LaPdHg in P$\bar{6}$2m
functional: PET-OMAD-S (machine-learned potential)
volume: 23 Å3/atom

KNi2Se2 in I4/mmm
functional: HSE
remark: doubtful: it relaxed to a cell whose proportions differ from the given one's by over 8%
average DOS within approximately ±0.4 eV of the Fermi level: 0.594 states/eV per atom

Zr$_4$NiSi$_4$ in C2/m, neutral missing zirconium atom (v$_\text{Zr}$) (next to 3 Ni, 6 Si and 5 Zr), 27-atom cell, μ$_i$ = μ$_i$(pure element)
functional: MACE-MPA-0 (machine-learned potential)
energy of formation: 3.7 eV

barium divanadate (Ba$_2$V$_2$O$_7$) in C2/m
functional: HISS
calculated largest energy gap near the Fermi level: 5.829 eV
calculated gap between the highest occupied and lowest unoccupied levels: 5.829 eV
measured: Ba2V2O7 (P-1): band gap = 3.09 eV (powder, UV-visible absorption edge)

FeAs$_4$ in C2/m, (0 0 1) surface, slab thickness = 4.6 Å
functional: GGA-PBEsol
magnetic moment: 0.2 μB per atom

Zr$_4$SeS$_3$ in I4mm
functional: MACE-MPA-0 (machine-learned potential)
polycrystalline transverse sound velocity: 2.926 km/s
Debye temperature (elastic): 363.2 K

Sn2Cr3Se8 in C2/m, neutral Sn vacancy, 26-atom cell
functional: HSEsol
total magnetic moment per cell: 15.55 μ_B
maximum spin magnetic moment on a single atom: 3.286 μ_B

HBiSe$_2$O$_6$ in Cc, two-dimensional (2D) nanosheet, 3-layer
functional: r²SCAN+D3(BJ)
hole effective mass m$_h$* harmonically averaged over directions: 2.026 m₀

Hf$_2$VSi$_2$Ge in Cmmm
functional: DFT-LDA
average DOS within approximately ±0.4 eV of the Fermi level: 0.760 states/eV per atom

Al$_2$GaN$_3$ in Immm
functional: GW (G₀W₀@PBE)
calculated energy band gap: 4.2 eV
measured: Al2GaN3 (alloy, P63mc): band gap = 4.87 eV (film, optical transmittance and reflectance)

Ba$_2$Cu$_2$O$_3$ in C2/m
functional: r²SCAN
average electron effective mass: 0.93 m₀

Ti$_2$MnFe in Fm$\bar{3}$m, (1 1 0) surface, slab thickness = 4.1 Å
functional: GGA-PBEsol
γ$_{surf}$: 2.6 J m⁻²